Calculated properties

Task: estimate the vdW-DF-cx result for RuCu2Al6 in I4/mmm (at 3 GPa).
Answer: average volume per atom 16 Å3/atom

Q: What does PET-OMat-S (machine-learned potential) give for zinc-blende WN?
A: The total energy with respect to the WC structure type is 303.1 meV/atom.

Task: estimate the r2SCAN+D3(BJ) result for KAg2PS4 in I-42m (at 4 GPa).
Answer: conduction-band effective mass 0.89 m0

Q: What does DFT-PBEsol give for AuAlZr2O6 in Pmm2?
A: The formation enthalpy is -2.5 eV atom⁻¹.

Q: What does PET-OMAD-S (machine-learned potential) give for Al6P5As in C222?
A: The wavenumber of the lowest-lying optical phonon at the Brillouin zone centre (negative if imaginary) is 103.6 cm-1.

Q: What does optB88-vdW give for Ni (spins alternating (001) planes)?
A: The net magnetic moment μ is 0.0 μB/atom.
As measured, Ni (Fm-3m) has a saturation moment per atom of 0.6155 μB.

Task: estimate the BLYP result for Ba2LaCu3O7 in Pmmm (remark: doubtful: it includes the strain energy of another functional's geometry).
Answer: formation enthalpy -2.0 eV atom⁻¹

Task: estimate the SevenNet-l3i5 (machine-learned potential) result for Cs6S2ICl in P-6m2.
Answer: average volume per atom 47 Å3/atom

Task: estimate the PET-OMat-S (machine-learned potential) result for W2Mo5N7 in P-6m2.
Answer: average volume per atom 10 Å3/atom

Task: estimate the DFT-PBE result for GeSiN2O in P21 (-1% biaxial strain in the (100) plane).
Answer: a-axis lattice constant 5.429 Å, b 4.976 Å, c lattice constant 5.374 Å, density ρ 3.697 g/cm³, mean nearest-neighbour distance 1.704 Å and minimum first-shell distance around O 1.639 Å

Q: What does WC give for Ru3AuAlB7 in Pm (+2% biaxial strain in the (001) plane)?
A: The theoretical E_gap is 0.0 eV.

Q: What does PBE0@PBE give for an atomically thin sheet of PbSeO3?
A: The CBM depth below vacuum is 1.5 eV.